First-principles data

At the optB86b-vdW level, InBr3 (C2/m, No. 12) shows an energy of formation of -0.83 eV per atom. In the lab, InBr3 (C2/m) shows a formation enthalpy of -1.065 eV/atom (298 K).

According to HSE06, ScAlO3 perovskite (Pnma) has an elastic constant C33 of 418 GPa, an elastic constant C44 of 125 GPa and an elastic constant C66 of 167 GPa.

According to PBE+D3, MnCsBr3 (P63/mmc, No. 194) has an energy of formation of -1.27 eV per atom.

According to rev-vdW-DF2, Ba3GeS5 (Pnma, No. 62) has a lattice constant a of 11.965 Å, a lattice constant b of 9.564 Å and a lattice constant c of 8.592 Å. In the lab, it shows a = 12.053, b = 9.55, c = 8.598 Å (296 K, diffraction, on the paper's own axes).

At the rVV10 level, Co3V (P63/mmc, No. 194) shows an energy of formation of -0.19 eV per atom.

At the revTPSS level, pyrochlore Ti2Y2O7 (remark: without LO-TO splitting) shows a top optical phonon of 767 cm⁻¹.

At the r2SCAN level, GaCr2C (P63/mmc, No. 194) shows an energy of formation of -0.10 eV per atom.

According to AM05, α-Al2SrO4 has a lattice constant a of 5.175 Å, a lattice constant b of 8.835 Å, a lattice constant c of 8.468 Å and a cell angle β of 93.59 degrees. Experiment gives Al2SrO4 (P21) a = 8.444, b = 8.822, c = 5.16 Å (298 K, powder diffraction, on the paper's own axes).

At the optB88-vdW level, cubic Na2S shows a volume of 23.0 Å³ per atom. As measured, it has a volume of 23.39 Å³/atom (diffraction).

At the RPBE level, NaH (Fm-3m, No. 225) shows a volume of 14.9 Å³ per atom. Experimentally, NaH (Fm-3m) has a volume of 14.53 Å³/atom (diffraction).

At the PBEsol level, AgCs2F4 (Cmce, No. 64) shows a spin moment of Ag of 0.44 μB.

At the PBEsol level, distorted inverse spinel VCuLiO4 shows an energy of formation of -1.85 eV per atom.

According to revTPSS, Ta2SrO6 (Pnma, No. 62) has a lattice constant a of 11.073 Å, a lattice constant b of 7.665 Å and a lattice constant c of 5.628 Å. Experiment gives it a = 11.013, b = 7.632, c = 5.621 Å (diffraction, on the paper's own axes).

According to HSE06, CsTa3O12Se2 (P-3m1, No. 164) (r²SCAN-relaxed geometry) has a calculated least direct gap of 4.18 eV.

According to B3LYP, perovskite MgKF3 (Pm-3m, No. 221) has a calculated band gap of 9.61 eV.

According to BEEF-vdW, CsCl-type RuZr has an energy of formation of -0.68 eV per atom. Measurements on it find a formation enthalpy of -137 kJ/mol (calorimetry).

According to r²SCANh, full-Heusler InTiNi2 has a volume of 13.8 Å³ per atom.

At the PBEsol level, graphite (C) (P63/mmc, No. 194) shows a volume of 9.5 Å³ per atom. Experiment gives it a volume of 8.82 Å³/atom (diffraction).

According to r²SCAN+D4, L12 CrPt3 (Pm-3m) has a volume of 14.7 Å³ per atom. When it is measured, the volume is 14.52 Å³/atom (diffraction).

At the LAK level, In2SrAs2 (P63/mmc, No. 194) shows a volume of 30.0 Å³ per atom.

According to LAK, orthorhombic CrSmO3 (remark: in its own antiferromagnetic order; 4f moments left out) has a net moment of 0.00 μB per atom.

At the vdW-DF3-opt2 level, Nb3Se5Cl7 (P21/m) shows a volume of 24.4 Å³ per atom. When it is measured, the volume is 24.81 Å³/atom (diffraction).

According to B3LYP, marshite (CuI) has a calculated least direct gap of 2.74 eV. Measurements on it find a band gap of 2.95 eV.

According to r²SCAN+rVV10, corrected for spin-orbit coupling, Ca2AlTaO6 (P21/c) has an energy of formation of -3.43 eV per atom.